Crystal & Symmetry & System & measured & Method & Remark & Result \\
\hline
Co2GeO4 & R-3m & at 300 K & - & r2SCAN+U & - & cubic forces at classical thermal displacements percent of harmonic 16; four phonon percent of heat carrying phonons scattering 3; tunnelling percent of conductivity 2 \\
orthorhombic Ba2 O3 Sr1 & No. 71 & - & - & DFT (r2SCAN) & - & highest phonon frequency 433 cm-1; highest longitudinal phonon frequency at gamma 433 cm-1; mean phonon frequency 178 cm-1; Debye temperature of the mean phonon frequency 342 K; widest phonon gap 0 cm-1; zero point energy 33.1 meV/atom \\
cubic N4 Ti3 V1 & No. 221 & - & - & DFT (r2SCAN) & - & strongest Raman line efficiency 0 ×10⁻⁹ per cm per sr; total Raman efficiency 0 ×10⁻⁹ per cm per sr \\
matlockite-type strontium chlorofluoride & - & 300 K & - & DFT (r2SCAN) & - & lattice thermal conductivity within one 100 nm grain (a) 3.2 W/(m K); lattice thermal conductivity within one 100 nm grain (b) 3.2 W/(m K); lattice thermal conductivity within one 100 nm grain (c) 1.7 W/(m K) \\
wadeite-type K2TiSi3O9 & - & - & volume = 13.14 Å³/atom (diffraction) & DFT (r2SCAN) & - & volume 13.2 Å³/atom \\
tetragonal Ag2 Al1 Ga1 Te4 & No. 82 & conduction-band electrons & - & HSE06+SOC & - & Seebeck coefficient at 300 K (doping 1e+18 per cm³) -235 μV/K; Seebeck coefficient at 300 K (doping 1e+19 per cm³) -88 μV/K; Seebeck coefficient at 300 K (doping 1e+20 per cm³) -61 μV/K \\
Zr2RuPtSb2 & I-42d & - & - & r2SCAN+SOC & The undoped crystal's own electrons and holes change the coefficient by 10 μV/K or more up to 10¹⁸ per cm³ at 900 K, and the second set's often at heavier doping and lower temperature too. Those values hang on the gap, and on giving electrons and holes the same relaxation time. HSE06 gives these bands a gap of 1.59 eV & undoped Seebeck coefficient (600 K) 167 μV/K; undoped Seebeck coefficient (900 K) 104 μV/K \\
Li2TeO3 & C2/c & - & - & r2SCAN+rVV10 & - & highest phonon frequency 818 cm-1; highest longitudinal phonon frequency at gamma 818 cm-1; mean phonon frequency 384 cm-1; Debye temperature of the mean phonon frequency 737 K; widest phonon gap 125 cm-1; zero point energy 71.4 meV/atom \\
WO2(TeO3) & Cc & holes & - & HSE06+SOC & - & Seebeck coefficient at 600 K (doping 1e+18 per cm³) 685 μV/K; Seebeck coefficient at 600 K (doping 1e+19 per cm³) 487 μV/K; Seebeck coefficient at 600 K (doping 1e+20 per cm³) 294 μV/K; Seebeck coefficient at 600 K (doping 1e+21 per cm³) 126 μV/K \\
BiTaO4 & P-1 & at 300 K & - & DFT (r2SCAN) & - & frequency below which heat is carried in 100 nm grains (50%) 69 cm-1; frequency below which heat is carried in 100 nm grains (90%) 346 cm-1 \\
orthorhombic Sr2Sb2O7 (strontium pyroantimonate) & No. 74 & - & - & DFT (r2SCAN) & - & strongest Raman line 649 cm-1; strongest Raman line percent of area 52; strongest Raman line efficiency 210 ×10⁻⁹ per cm per sr; total Raman efficiency 390 ×10⁻⁹ per cm per sr; mean electronic permittivity 3.70 \\
BaNiO3-type barium titanium selenide & - & - & - & HSE06+SOC & - & undoped carriers of each sign (300 K) 3.1e+19 per cm³; undoped carriers of each sign (600 K) 9.1e+19 per cm³; undoped carriers of each sign (900 K) 1.8e+20 per cm³ \\
orthorhombic Ca3 Se1 Te2 & No. 71 & - & - & r2SCAN+rVV10 & - & rms displacement along one axis at 298 K (Ca) 0.106 Å; rms displacement along one axis at 298 K (Te) 0.095 Å; rms displacement along one axis at 298 K (Se) 0.099 Å \\
tetragonal Cu1 In1 Si1 Te4 & No. 82 & - & - & r2SCAN+rVV10 & - & mean on site force constant (Cu) 68 N/m; mean on site force constant (In) 115 N/m; mean on site force constant (Si) 177 N/m; mean on site force constant (Te) 115 N/m \\
trigonal Bi1 Co1 O6 Te1 & No. 163 & - & - & r2SCAN+U & - & highest phonon frequency 724 cm-1; mean phonon frequency 386 cm-1; Debye temperature of the mean phonon frequency 740 K; widest phonon gap 96 cm-1; zero point energy 71.8 meV/atom; isochoric specific heat at 298 K 0.335 J/(g K) \\
monoclinic H4 Na1 O8 P1 S1 & No. 4 & - & - & r2SCAN+rVV10 & - & rms displacement along one axis at 0 K (Na) 0.071 Å; rms displacement along one axis at 0 K (H) 0.132 Å; rms displacement along one axis at 0 K (P) 0.050 Å; rms displacement along one axis at 0 K (S) 0.048 Å; rms displacement along one axis at 0 K (O) 0.070 Å \\
monoclinic Ca2 Li1 N3 Si1 & No. 14 & - & - & DFT (r2SCAN) & - & rms displacement along one axis at 298 K (Li) 0.116 Å; rms displacement along one axis at 298 K (Ca) 0.089 Å; rms displacement along one axis at 298 K (Si) 0.068 Å; rms displacement along one axis at 298 K (N) 0.086 Å \\
monoclinic In1 S1 Sb1 & No. 12 & conduction-band electrons & - & r2SCAN+SOC & - & highest power factor over relaxation time (with a coefficient of at least 100 microvolt per K, 300 K) 3.7 ×10¹⁰ W/(m K² s); highest power factor over relaxation time (with a coefficient of at least 100 microvolt per K, 600 K) 14 ×10¹⁰ W/(m K² s) \\
cubic Au1 In1 Ti1 & No. 216 & - & - & DFT (r2SCAN) & - & rms displacement along one axis at 298 K (Ti) 0.076 Å; rms displacement along one axis at 298 K (Au) 0.076 Å; rms displacement along one axis at 298 K (In) 0.081 Å \\
half-Heusler TiIrSb & No. 216 & - & - & DFT (r2SCAN) & signs depend on the cell's orientation & piezoelectric stress coefficient (e14) -0.97 C/m² \\
tetragonal Ag2 Al1 B1 S4 & No. 82 & - & - & DFT (r2SCAN) & - & elastic constant (C16) -0.2 GPa \\
hexagonal La2O3 & P-3m1 & La 3d5/2 core level & - & hybrid DFT (HSE06) & - & binding energy from the valence band top 826.70 eV \\
monoclinic S2 Se1 Zn3 & No. 9 & - & - & DFT (r2SCAN) & signs depend on the cell's orientation & Pockels coefficient (r33) 2.31 pm/V; Pockels coefficient (r11) -1.62 pm/V; Pockels coefficient (r62) 1.61 pm/V; Pockels coefficient (r21) 1.61 pm/V; Pockels coefficient (r42) -1.16 pm/V; Pockels coefficient (r51) -1.15 pm/V \\
cubic Bi4 Ca12 N3 P1 & No. 229 & - & - & r2SCAN+rVV10 and r2SCAN & - & electron Frohlich coupling 0.687; electron polaron binding 21 meV; electron polaron mass 0.29 m_e; hole Frohlich coupling 0.594; hole polaron binding 18 meV; hole polaron mass 0.25 m_e \\